- KMg4Te4I (P213): HSE theoretical Eg^dir 3.12 eV
- Na3HI2 (Pnma): HSE theoretical Eg^dir 4.54 eV, theoretical band gap including spin-orbit coupling 4.40 eV
- PbSi2O5 (Pnna): HSE theoretical Eg^dir 5.60 eV, calculated density 4.91 g cm⁻³
- SnIr2Te2S (Pc): HSE theoretical Eg^dir 1.36 eV
- Sc2CS (R-3m): HSE theoretical Eg^dir 1.12 eV
- MnTiN2 (Pna2_1): HSE theoretical Eg^dir 2.89 eV, calculated density 4.37 g cm⁻³, signed distance to the hull of all other phases (positive above) -46 meV atom⁻¹
- KBaVO3(SeO3) (Pbcm): HSE theoretical Eg^dir 3.23 eV, theoretical band gap including spin-orbit coupling 3.20 eV
- AgSbSiO5 (C2/c): HSE theoretical Eg^dir 2.91 eV
- Cs6ZrTeF8 (Fm-3m): HSE theoretical Eg^dir 2.63 eV
- tuite (tricalcium phosphate): HSEsol theoretical Eg^dir 7.48 eV, calculated density 3.56 g cm⁻³, signed distance to the hull of all other phases (positive above) 20 meV atom⁻¹ [lab value: density 3.47 g/cm³ (tuite)]
- germanium diarsenide (Pbam): HSE theoretical Eg^dir 1.48 eV, theoretical band gap including spin-orbit coupling 1.45 eV [lab value: band gap 1.06 eV]
- KMn2F5 (Cmmm): r2SCAN+U theoretical Eg^dir 3.97 eV
- Sr3Te2Br2 (R-3m): HSE theoretical Eg^dir 3.78 eV
- KCuZrS3 (P2_1/m): HSE theoretical Eg^dir 1.45 eV, theoretical band gap including spin-orbit coupling 1.39 eV, calculated density 3.54 g cm⁻³, signed distance to the hull of all other phases (positive above) -60 meV atom⁻¹ [lab value: KCuZrS3 (Cmcm): band gap 1.4 eV (powder, diffuse reflectance), optical gap 1.4 eV (at an unstated temperature, by diffuse reflectance, on a powder)]
- Ca2BiTaO6 (R3): HSE theoretical Eg^dir 4.30 eV, theoretical band gap including spin-orbit coupling 3.71 eV
- Ag2HgGeSe3S (Cm): HSE06+D3 theoretical Eg^dir 0.85 eV, theoretical band gap including spin-orbit coupling 0.78 eV, calculated density 6.42 g cm⁻³, signed distance to the hull of all other phases (positive above) 24 meV atom⁻¹